La4SiGeS2 (I-4m2) | HSE | calculated band-gap energy 0.00 eV
monoclinic Pb2 Se3 Sn1 (P2_1/m) | HLE16 | calculated band-gap energy 0.90 eV; vs lab value: Pb2 Se3 Sn1 (alloy, Fm-3m): band gap = 0.1 eV (film, doped, 2 K, infrared Landau-level magneto-spectroscopy)
tetragonal Ba1 Cu2 O4 Se2 Sr3 (I4mm) | PBEsol+DMFT | calculated band-gap energy 0.00 eV
monoclinic As1 Ca2 O7 V1 (Cm), ε_[100] = -0.5%, uniaxial | DFT-LDA | calculated band-gap energy 3.50 eV
tetragonal Ba1 N2 Si1 (I-42d), biaxially strained by +2.4% in the (110) plane | HSE | calculated band-gap energy 3.28 eV; vs lab value: unstrained Ba1 N2 Si1 (Cmce): optical gap = 4.1 eV (roughly, at an unstated temperature)
tetragonal copper aluminum disulfide (P4_2/m) | GGA-PBEsol | calculated band-gap energy 2.55 eV; vs lab value: CuAlS2 (chalcopyrite): band gap = 3.5 eV (approximate)
rhombohedral Ag3 F7 Ti1 (R3m) | HSE12s | calculated band-gap energy 3.83 eV
trigonal Ba1 Br6 Ca2 (P-31m), ε_[0001] = +1.2%, uniaxial | DD-RSH-CAM | calculated band-gap energy 7.64 eV
Ba2InO3F (P4/nmm), +2% biaxial strain in the (001) plane | HSE | calculated band-gap energy 3.59 eV; vs lab value: unstrained Ba2InO3F (P4/nmm): band gap = 4.28 eV (powder, diffuse reflectance)
orthorhombic Be1 Br3 Cs1 (Cmc2_1) | HSE | calculated band-gap energy 5.81 eV
cubic Cd8 Cu1 Pt3 (Pm-3m) | HSE | calculated band-gap energy 0.00 eV
hexagonal O3 Pd1 Sr1 (P6_322) | DD-PBE0 | calculated band-gap energy 3.74 eV
Mg2Pd3Sb (P-3m1), +2.4% biaxial strain in the (0001) plane, other dimensions held | r²SCAN | calculated band-gap energy 0.00 eV
orthorhombic titanium triselenide (Cmcm) | rVV10 | calculated band-gap energy 0.00 eV
tetragonal Ba1 Cu2 O2 (I4_1/amd), +3% shear, axes [100] and [001] | GGA-PBEsol | calculated band-gap energy 1.22 eV
rhombohedral tungsten diselenide (R3m), in the WS2 lattice | HSE | calculated band-gap energy 1.21 eV; vs lab value: unstrained WSe2 (phase not stated): band gap = 1.2 eV (multilayer, approximate)